PBEsol predicts that BaHf2O6Pb (P4/mmm) (-4.5% biaxial strain in the (001) plane, other dimensions held) (remark: doubtful) has a strain energy of 93.93 meV/atom.
r2SCAN predicts that Cd2Mg2SSeTe2 (Pmm2) (-1% biaxial strain in the (001) plane) has a first-shell Mg bond distance (max.) of 2.770 Å and a (001) out-of-plane strain of 1.440 %.
PBEsol gives Ni3RuSi4 (Pm) a ρ of 6.620 g/cm³, a mean distance to the closest neighbouring atom of 2.301 Å, a cell parameter a of 5.400 Å, a lattice parameter b of 3.035 Å, a length of lattice vector c of 5.961 Å and a lattice angle β of the conventional cell of 90.15 deg.
PBE predicts that B2 AlRu (on the lattice of TiRu) has a c44 of 95.40 GPa, a VRH Poisson's ratio of 0.255, a vL (polycrystal) of 5.916 km s⁻¹, a transverse elastic wave velocity in the polycrystal of 3.391 km s⁻¹ and a Debye temperature ΘD from the average sound velocity of 458.6 K. In the lab, unstrained AlRu (Pm-3m) shows a Poisson's ratio of 0.28 (polycrystal, experimental column of Table 8).